Simulation summary

crystal; system; theory; remark; index of refraction (n); optical birefringence; experiment
fluorite CaF2; on the r2SCAN structure; r²SCAN with independent particles and G0W0's gap, at 589 nm; -; 1.43; 0.000; "refractive index = 1.434 (at 589 nm); CaF2 (Fm-3m): size of the birefringence = 0.0025 (evaporated film, from columnar microstructure, optic axis normal to film)"
orthorhombic Sb2Se3; -; DFT-r2SCAN; of the electrons alone, at long wavelengths; 3.60; 1.16; refractive index = 4.939 (at 800 nm, crystalline state, ellipsometry)
MgAl2O4 spinel; -; BLYP; of the electrons alone, at long wavelengths; 1.74; 0.000; refractive index = 1.719 (spinel, at 589 nm, artificial)
rock salt NaBr; -; BLYP; of the electrons alone, at long wavelengths; 1.66; 0.000; refractive index = 1.6555 (rock-salt, at 486 nm)